First-principles data

At the PET-MAD-S 1.6 (machine-learned potential) level, ordered W0.5Mo0.5Ge0.5Si1.5 in Amm2 shows an arithmetic mean of the Voigt and Reuss shear moduli of 162.3 GPa and an E_Hill of 379.6 GPa.
According to LDA, a neutral Ga vacancy (site 5 of 5) in InGa5Te6 in Cm (36-atom cell, from the pure elements) (remark: doubtful: it includes the strain energy of another functional's geometry) has a ΔEf of 2.28 eV.
At the PBE level, the (110) facet of tetragonal SiS2 in I-42d (slab thickness = 14.0 Å) shows a surface energy per unit area of 0.56 J m-2.
According to PBE, Cd3Au in Pm-3m has an average DOS within approximately ±0.4 eV of the Fermi level of 0.243 states/eV per atom.
According to PET-OMat-S (machine-learned potential), In2CS in R3m (remark: without LO-TO splitting) has a highest optical phonon frequency at Γ of 508 cm^-1.
At the PBE level, the (010) facet of NbTiGe2 in Cmmm (slab thickness = 9.4 Å) shows an electron work function of 3.50 eV.
According to PBEsol, a gallium-on-tin substitution in SnMg2Se3 in Immm (1-in-5 replacement) has an energy of substitution of 0.08 eV.
According to HSE06@PBE, ordered Na0.5Li0.5Cl in R-3m has a theoretical smallest direct gap of 6.946 eV.
At the PBEsol level, a nanosheet of WPCl (remark: doubtful) shows an electron affinity (EA) of 5.57 eV.
At the SevenNet-l3i5 (machine-learned potential) level, the (001) facet of TiO2 in Pnma (slab thickness = 18.0 Å) (remark: doubtful) shows a surface energy per unit area of 0.75 J m-2. Experiment gives TiO2 (rutile, P42/mnm) a mean surface energy of 2.2 J/m² (surface enthalpy).
According to PBEsol, the (010) facet of AlIn2P3 in Cc (slab thickness = 6.1 Å) has a surface energy per unit area of 0.87 J m-2.
According to HSE06@PBE, ordered Sn0.5Ge0.5O2 in Cmmm has a theoretical bandgap of 2.76 eV.
According to r2SCAN+D3(BJ)-ATM, the (11-20) facet of LiGeSi in R3m (slab thickness = 7.7 Å) has an electron work function of 3.51 eV.
According to r²SCAN, a nanosheet of Bi2OS2 has an a of 3.950 angstrom and a separation of the outermost nuclei along the surface normal of 11.11 angstrom.
At the PBE level, HfTi2N3 in P2/m shows a ΔHf of -1.67 eV/atom.
According to PBEsol, the (100) surface of YNbO4 in P21 (15.3 Å film) has an electron affinity (EA) of 4.24 eV.
According to PBEsol, a gallium-on-silicon substitution (site 4 of 5) in ordered Sn0.375Si0.625 in P3m1 (1-in-20 replacement) has an energy of substitution of -0.02 eV.
According to PBEsol+U, the (0001) surface of corundum V2O3 in R-3c (9.5 Å film) (remark: doubtful) has an electron work function of 2.88 eV. In the lab, V2O3 (R-3c) shows a work function of 4.9 eV (photoemission spectroscopy).
At the RPBE level, the (010) facet of Al2Ti in Cmmm (slab thickness = 12.1 Å) (remark: doubtful: it includes the strain energy of another functional's geometry) shows a surface energy per unit area of 1.52 J m-2.
According to PET-OMat-S (machine-learned potential), neutral boron in an interstitial position in CsSi in Cmcm (36-atom simulation cell, Cs-rich chemical potentials) has a ΔEf of 1.26 eV.
At the PBE level, a nanosheet of H2Al2S3O shows a theoretical bandgap of 2.01 eV.
At the HSE06@PBE level, the (010) facet of hydrophilite (CaCl2) (slab thickness = 13.0 Å) shows a theoretical bandgap of 6.71 eV. When bulk CaCl2 (Pnnm) is measured, the band gap is 10.5 eV (single crystal, XPS and quantum yield).
At the LDA level, Sc2MnS3 in Immm (remark: not the ground state; doubtful: it includes the strain energy of another functional's geometry) shows a ΔHf of -1.72 eV/atom.
According to vdW-DF2, the (110) facet of ZB InP (slab thickness = 16.6 Å) has an E_vac − E_VBM of 5.36 eV. As measured, it has an ionisation energy of 5.68 eV (single crystal, (110) face, photoelectric threshold).
At the LAK level, a sheet of HfS3 in P21/m (2 layers) shows an E_vac − E_VBM of 6.35 eV.
According to PBEsol, the (110) facet of ordered Ge0.5Si0.5O2 in I41md (slab thickness = 4.3 Å) has an electron affinity (EA) of 5.58 eV.
At the PBE level, the (010) facet of BiSbSTe2 in C2/m (slab thickness = 6.3 Å) shows a surface energy per unit area of 0.33 J m-2.
According to PBE+D3(BJ), a sheet of ZrSe3 in P21/m (1 layer) has an average nearest-neighbour interatomic distance of 2.560 angstrom, a separation of the outermost nuclei along the surface normal of 6.207 angstrom, an a of 3.731 angstrom and a lattice parameter b of 5.385 angstrom.
According to PBEsol, the (010) facet of Mo2W in Fmmm (slab thickness = 8.9 Å) has an electron work function of 4.80 eV.
According to TPSS, the (110) facet of tetragonal InLiO2 (slab thickness = 9.2 Å) has a theoretical smallest direct gap of 1.784 eV.
At the MACE-MPA-0+D3(BJ) (machine-learned potential) level, the (010) surface of MgSiSb2 in Pna21 (4.5 Å film) shows a surface energy per unit area of 0.60 J m-2.
At the LDA level, monoclinic HfO2 in P21/c shows a theoretical smallest direct gap of 3.911 eV. Measurements on it find a smallest direct gap of 5.61 eV (monoclinic, powder, 300 K, diffuse reflectance).